DFT results

| formula | symmetry | case | observed | theory | remark | result |
|---|---|---|---|---|---|---|
| trirutile Li<sub>2</sub>TiF<sub>6</sub> | - | iron substituting for titanium (Fe<sub>Ti</sub>), 1 of 4 replaced | - | HSE06 | doubtful | calculated widest gap near the Fermi level 2.158 eV |
| α-Si3N4 | P31c | C substituting for N (site 2 of 4), 1 in 16 | undoped Si3N4 (P31c): optical gap 5.6 eV (powder, diffuse reflectance edge) | HSE06+D3(BJ) | doubtful: a missing or small moment may come from starting with too little spin, or none | calculated widest gap near the Fermi level 3.790 eV; calculated gap between filled and empty levels 0.000 eV; net spin moment of the cell 0.000 μB; largest spin moment on one atom 0.000 μB |